Computed values

When unstrained Zn2Zr (Fd-3m) is measured, the volume is 16.86 Å³/atom (diffraction). With optB88-vdW, we obtain for MgCu2-type Zn2Zr (-1% axial strain in the [001] direction) a volume of 16.3 Å³/atom.